Calculated properties

Compound; Symmetry; System; Functional; Calculated band gap [eV]; expt.
GeOs2SiS4; P1; -; HSE; 0.28; -
K3Ba4AgHf4Ta4O24; P-43m, #215; -; HSE; 4.35; -
Sb3O3(BO3); P21; -; r2SCAN+rVV10; 2.95; -
stibioclaudetite (SbAsO3); P2_1/c, #14; -; DD-RSH-CAM with spin-orbit coupling; 5.44; -
α-beryllia; -; -; HSE; 9.58; band gap 10.6 eV
tin monoselenide; P-43m, #215; no spin; r²SCAN; 0.36; SnSe (Pnma): band gap 0.85 eV (300 K, infrared absorption edge)
Bi6CdTe4; R-3m, #166; -; r2SCAN+rVV10; 0.00; -
Be2GeO4; P2_1/c, #14; -; HSE; 6.39; -